Calculated properties

compound; space group; system; observed; theory; remark; ionization energy [eV]
Ba2InBi; Amm2, #38; (110)-oriented surface, 7.2 Å thick film; -; DFT (PBE); -; 2.76
InAs (indium monoarsenide); -; thin film exposing the (110) face, about 11 Å thick, with antimony in place of the outermost arsenic; -; DFT-LDA; -; 4.67
WZ indium monophosphide; -; (11-20)-oriented surface, 8.3 Å thick film; InP (F-43m): ionisation energy 5.7 eV (photoemission threshold); DFT (PBE); -; 5.37
InSe (indium(II) selenide); Pnnm, #58; (001)-oriented surface, 8.3 Å thick film; -; DFT (PBEsol); -; 5.38
CdBiS2Br; C2/m, #12; (010)-oriented surface, 4.0 Å thick film; -; DFT-LDA; -; 6.43
ordered Sc0.8In0.2N; Immm, #71; (010)-oriented surface, 4.6 Å thick film; -; DFT (PBE); -; 3.87
Bi2Te2S; R3m, #160; two-dimensional structure, 1 ML; -; DFT (PBEsol); doubtful; 5.31
MgO; -; (001) film, about 8 Å thick, with Ni for the outermost Mg; -; r²SCAN+rVV10; -; 4.37
ordered Cd0.5Zn0.5S; P3m1, #156; (11-20)-oriented surface, 7.9 Å thick film; -; DFT (PBEsol); -; 6.13
ZnSiO3; C2/m; (001) surface, 11.0 Å film; -; DFT (PBE); -; 7.58
PbSn4Se5; I4/mmm, #139; (110)-oriented surface, 6.0 Å thick film; -; DFT (PBE); -; 3.96
WTeSe; -; two-dimensional structure; -; r2SCAN meta-GGA; doubtful; 4.58
CdI2 (cadmium diiodide); -; sulfur dopant on an iodine site in a sheet, in-plane strain εxx = εyy = +1%, 4.17% S; -; HSE06 hybrid DFT; -; 6.98
ordered In0.5Ga0.5Se; P3m1, #156; two-dimensional structure, 4 monolayers; -; r²SCAN+D3(BJ); -; 5.71
alpha-germanium(II) selenide; -; two-dimensional structure, 3 monolayers; GeSe (orthorhombic (GeS-type, Pnma)): ionisation energy 5.47 eV (photoemission); HSE06@PBE; -; 4.82
zinc-blende GaP; F-43m; (110) surface, 11.5 Å film; ionisation energy 6.01 eV ((110) face); DFT (PBEsol); -; 5.31